orthorhombic TaTlS$_3$ (space group Pnma, #62) was studied in BLYP, where its average volume per atom equals 27.3 A^3/atom. In experiments on it, the volume is 22.97 Å³/atom (diffraction).
Within MACE-MPA-0 (a learned potential that was trained on PBE), at its own relaxed structure and not DFT's, alpha-calcium tetraborate is found to have an average volume per atom of 10.3 A^3/atom.